Simulation summary

crystal	symmetry	case	theory	result	experimental value
pyrite-type rhodium ditelluride	-	-	PBEsol	theoretical bandgap energy 0.0 eV	band gap = 0 eV (a metal, no gap)
tetragonal Ba4XeF14	I4, no. 79	-	HSE06	net spin moment 0.0 μB/atom	-
ZrRh6SbAs3	P-6m2	-	a learned potential, which relaxed it where DFT didn't	volume after relaxation with a machine-learning potential only 15.64 Å3/atom; formation energy after relaxation with a machine-learned potential only -0.641 eV atom⁻¹; MLIP E_hull (MLIP-relaxed structure) 57 meV per atom	-
tetragonal copper(I) bromide	P42/mnm, no. 136	NM calculation	r2SCAN	enthalpy of formation -0.3 eV atom⁻¹	CuBr (sphalerite, F-43m): formation enthalpy = -104.6 kJ/mol
MnOsF7	P3m1	-	r2SCAN+U	theoretical bandgap energy 1.0 eV	-
tetragonal K2Cd(N3)4	I-4, no. 82	-	r2SCAN	cell volume per atom 17 Å3/atom	-
tetragonal yttrium copper oxide (Y2CuO4)	I4/mmm, no. 139	double counting: fixed, kelvin: 600	PBEsol+DMFT at 600 K with a fixed double counting, paramagnetic	DFT+DMFT mass enhancement factor 2.2; γ per formula unit (DMFT) 3.9 mJ/(mol K²); largest screened local moment along one axis from paramagnetic DMFT 0.2 μB; largest equal-time local moment along one axis in DMFT 0.80 μB	-
γ-silver(I) tungstate	Fd-3m, no. 227	-	HSE06	enthalpy of formation -1.3 eV atom⁻¹	Ag2WO4 (phase not stated): formation enthalpy = -965.71 kJ/mol, or -1.4298 eV/atom
hexagonal zirconium lead sulfide (Zr2Pb15S3)	P-6m2, no. 187	-	r2SCAN	theoretical bandgap energy 0.0 eV	-
triclinic Hg7O6Cl2	P-1, no. 2	-	r2SCAN+D4	theoretical bandgap energy 1.8 eV	-
rhombohedral calcium platinum oxide (Ca2Pt3O8)	R-3m, no. 166	-	HSE06	enthalpy of formation -1.4 eV atom⁻¹	-
tetragonal Re2Rh2IrAl4 intermetallic	I4/mmm, no. 139	NM calculation	r2SCAN	cell volume per atom 14 Å3/atom	-